Simulation summary

| compound | symmetry | system | method | remark | result | experimental value |
|---|---|---|---|---|---|---|
| Ti$_{3}$NbMoAl$_{3}$ | P4mm, no. 99 | - | vdW-DF-cx | - | mean density of states in a window of roughly ±0.4 eV centred on E$_{F}$ 0.988 states/eV per atom | - |
| Ti$_{2}$Au$_{2}$C | R$\bar{3}$m, no. 166 | - | AM05 | doubtful: it includes the strain energy of another functional's geometry | enthalpy of formation -0.60 eV/atom | - |
| Hf$_{3}$Zn$_{2}$ | P4/mmm, no. 123 | (101) face, thickness t = 12.7 Å | HISS | - | work function φ 4.04 eV | - |
| AlB$_{2}$ | P6/mmm, no. 191 | - | r²SCAN+D4 | - | mean density of states in a window of roughly ±0.4 eV centred on E$_{F}$ 0.120 states/eV per atom | - |
| Y$_{2}$CoZn | P4/mmm, no. 123 | (110) face, thickness t = 9.6 Å | BLYP | - | work function φ 2.34 eV | - |
| In$_{2}$GaAl$_{3}$As$_{6}$ | P1, no. 1 | Tl on the Al site (Tl$_\text{Al}$) (site 2 of 3), sublattice concentration 1/12 | r²SCAN | - | substitution energy E$_{sub}$ 1.50 eV | - |
| CdHg$_{2}$SeTe$_{2}$ | Imm2, no. 44 | (100) face, thickness t = 9.0 Å | HSE | doubtful: it includes the strain energy of another functional's geometry | surface energy γ 0.17 J m⁻² | - |
| TiVO$_{4}$ | Pmc2$_{1}$, no. 26 | - | BEEF-vdW | doubtful: it includes the strain energy of another functional's geometry | enthalpy of formation -2.70 eV/atom | - |
| Cu$_{2}$ZnSiSSe$_{3}$ | Cm, no. 8 | (010) face, thickness t = 7.7 Å | PET-OMat-S (machine-learned potential) | - | surface energy γ 0.42 J m⁻² | - |
| LaBiO2Te | I4mm | Ge substituting for Bi, 1 in 5 | HSE | - | calculated largest gap near E$_{F}$ 1.739 eV; calculated energy separation between the highest filled and lowest empty states 0.000 eV | - |
| Sc$_{4}$Pd$_{2}$CuGa | R$\bar{3}$m, no. 166 | - | r²SCAN | - | length of lattice vector a 4.660 angstrom; c 22.86 angstrom | - |
| Y5Pd4In | P4/mmm | (110) surface, 9.9 Å film | r²SCAN | - | calculated bandgap energy 0.00 eV | - |
| In$_{4}$Ga$_{4}$Te$_{7}$I | Cm, no. 8 | near configuration | MS0 | doubtful: it includes the strain energy of another functional's geometry | pair interaction energy E$_{int}$ (negative values indicate attraction) 0.198 eV | - |
| V4Mo | - | (0001) film, about 9 Å thick ({111} on the underlying cubic axes) | GGA-PBEsol | - | calculated bandgap energy 0.00 eV | - |
| PuGe3 | Pm-3m | - | PBEsol+D3(BJ) | not the ground state | magnetic moment 1.21 μB/atom | - |
| InSnSb | R3m | Tl substituting for In (site 1 of 2), 1 in 8 | TM | doubtful: it includes the strain energy of another functional's geometry | substitution energy E$_{sub}$ 0.09 eV | - |
| VPt$_{7}$ | I4/mmm, no. 139 | (100) face, thickness t = 5.8 Å | r²SCAN | - | ⟨d$_{NN}$⟩ 2.693 angstrom; film thickness t from the outermost nuclear positions 3.832 angstrom; minimum interatomic distance 2.661 angstrom | - |
| ordered Cs$_{0.5}$Na$_{2.5}$Bi | P3m1, no. 156 | - | PET-MAD-S 1.6+D3(BJ) (machine-learned potential) | - | polycrystalline shear modulus in the Voigt-Reuss-Hill approximation 10.29 GPa; modulus of elasticity (Hill average) 24.89 GPa; elastic stiffness coefficient c$_{11}$ 36.65 GPa; elastic stiffness coefficient c$_{12}$ 10.56 GPa; elastic stiffness coefficient c$_{13}$ 2.00 GPa; elastic stiffness coefficient c$_{33}$ 28.82 GPa | - |
| SrRuSi3 | I4mm | neutral Si-on-Ru antisite, 25-atom cell, from the pure elements | HSE | doubtful: it includes the strain energy of another functional's geometry | E$_{f}$ 1.10 eV | - |
| CuIn | P6$_{3}$/mmc, no. 194 | neutral B in an interstitial position (B$_\text{i}$), 24-atom simulation cell, Cu-rich chemical potentials | MACE-MPA-0 (machine-learned potential) | - | E$_{f}$ 1.51 eV | - |
| LaCo$_{2}$AsN | Cmcm, no. 63 | (100) face, thickness t = 3.7 Å | r²SCAN+rVV10 | - | work function φ 3.27 eV | - |
| ordered Ga$_{0.5}$Al$_{0.5}$Sb | I$\bar{4}$2d, no. 122 | - | GGA-PBEsol | - | hole effective mass (harmonic mean over directions) 0.105 m₀; polycrystalline shear modulus in the Voigt-Reuss-Hill approximation 30.15 GPa; modulus of elasticity (Hill average) 75.99 GPa; elastic stiffness coefficient c$_{11}$ 81.02 GPa; elastic stiffness coefficient c$_{12}$ 38.84 GPa | - |
| ordered Sr$_{0.5}$Ca$_{0.5}$CrO$_{4}$ | I$\bar{4}$m2, no. 119 | neutral F in an interstitial position (F$_\text{i}$), 36-atom cell, chemical potentials of the pure elements | r²SCAN | - | E$_{f}$ 0.04 eV | - |
| CaCdI$_{4}$ | C2/m, no. 12 | neutral O in an interstitial position (O$_\text{i}$), 36-atom cell, chemical potentials of the pure elements | r²SCAN+D3(BJ) | - | E$_{f}$ -0.45 eV | - |
| V$_{7}$Ru | I4/mmm, no. 139 | (100) face, thickness t = 8.4 Å | r²SCAN | - | mean density of states in a window of roughly ±0.2 eV centred on E$_{F}$ 1.087 states/eV per atom | - |
| TiAl | I4$_{1}$/amd, no. 141 | - | PET-MAD-S 1.6 (machine-learned potential) | - | average volume per atom 16.4 Å3/atom | - |
| Ni$_{3}$Ga$_{7}$ | Im$\bar{3}$m, no. 229 | neutral Ni self-interstitial (Ni$_\text{i}$), 40-atom simulation cell, Ga-rich chemical potentials | r²SCAN | - | E$_{f}$ 1.54 eV | - |
| CaRu$_{2}$As$_{2}$ | I4/mmm, no. 139 | (100) face, thickness t = 8.3 Å | r²SCAN | - | mean density of states in a window of roughly ±0.2 eV centred on E$_{F}$ 0.524 states/eV per atom | - |
| TiW2Re4 | I4mm | - | GGA-PBEsol | - | mean density of states in a window of roughly ±0.4 eV centred on E$_{F}$ 0.760 states/eV per atom | - |
| Co2FeAl | Fm-3m | - | LDA | - | mean density of states in a window of roughly ±0.4 eV centred on E$_{F}$ 0.686 states/eV per atom; near-E$_{F}$ spin polarization -35.06 %; maximum local spin moment 2.604 μ_B | CoFe0.5Al0.5 (Pm-3m): ordered moment 2.68 μB (film, 10 nm, for Fe, 300 K, XMCD sum rules) |
| CaIrCoSi$_{2}$ | I$\bar{4}$m2, no. 119 | - | optB88-vdW | - | calculated bandgap energy 0.00 eV | - |
| V$_{2}$Pt$_{3}$ | I4/mmm, no. 139 | Ni on the Pt site (Ni$_\text{Pt}$) (next to 8 Pt and 4 V), sublattice concentration 1/15 | vdW-DF3-opt1 | - | mean density of states in a window of roughly ±0.4 eV centred on E$_{F}$ 0.843 states/eV per atom | - |